DFT results

Ti12HfGe11O48 (space group Cmmm, #65) | r²SCAN | calculated band gap 1.77 eV
Ta4Er3Ho3B20 (space group Cmmm, #65) | r2SCAN+rVV10 (remark: 4f levels left out) | calculated band gap 0.00 eV
Al4ScP5 (space group Cmc2_1, #36) | HSE06 with spin-orbit coupling | calculated band gap 2.41 eV
NiSn3 (space group Cmce) | r²SCAN | calculated band gap 0.00 eV
Bi4AuMo2ReO16 (space group P1) | HSE | calculated band gap 1.74 eV
rhombohedral Bi2Se3 | HSE | calculated band gap 0.82 eV; vs observed: band gap = 0.3 eV (rhombohedral, single crystal)
Na2Si4O9 (space group P-1, #2) | HSE | calculated band gap 6.22 eV
alpha-GeSe (space group Pnma, #62) | HSE06 with spin-orbit coupling | calculated band gap 1.33 eV; vs observed: band gap = 1.08 eV (powder, optical reflectance)
Be4CuBTe6 (space group C222, #21) | HSE | calculated band gap 2.02 eV
Ba4KRbO5 (space group P2/m, #10) | HSE | calculated band gap 2.62 eV
ZnH2 (space group I-42d) | HSE | calculated band gap 4.63 eV
Pb2Ca7Ge7F48 (space group R3, #146) | HSE | calculated band gap 4.78 eV